First-principles data

We ran DFT (PBEsol) on Ca2MgPdZn (space group Imm2) and found that its volume per atom is 23 Å³/atom. When ScCu₂InO₄ (space group #10) is calculated with revPBE, the volume per atom is 14 Å³/atom. We ran DFT-LDA on beta-GaN ((110)-plane biaxial strain: +1%) and found that its volume per atom is 12 Å³/atom. Measurements on unstrained GaN (P63mc) find a volume of 11.52 Å³/atom (diffraction). When Au₂CuIn (space group #123) ((001)-plane biaxial strain: +3%) is calculated with PET-MAD-S 1.6 (machine-learned potential), the volume per atom is 17 Å³/atom. When PdRuSi (space group P-62m) (+2% biaxial strain in the (0001) plane) is calculated with MACE-MPA-0 (machine-learned potential), the volume per atom is 14 Å³/atom. When InGaTe2 (space group I222) (-1% uniaxial strain along [100]) is calculated with PET-OMat-S (machine-learned potential), the volume per atom is 31 Å³/atom. We ran DFT (PBEsol) on BaSrTi₂O₆ (space group #123) (uniaxial [001] strain of +0.5%) and found that its volume per atom is 12 Å³/atom. We ran PET-OMat-S+D3(BJ) (machine-learned potential) on InGaPAs (space group #156) and found that its volume per atom is 24 Å³/atom. We ran DFT (PBE) on Ca₃In₂ (space group #127) and found that its volume per atom is 32 Å³/atom. When SnSi7 (space group R3m) is calculated with GFN1-xTB (tight binding), the volume per atom is 23 Å³/atom. When RhCu₂ (space group #139) is calculated with PET-OMat-S (machine-learned potential), the volume per atom is 13 Å³/atom. We ran DFT (PBE) on Hf₂TiGeSi₄ (space group #6) (uniaxial [010] strain of +2.4%) and found that its volume per atom is 17 Å³/atom.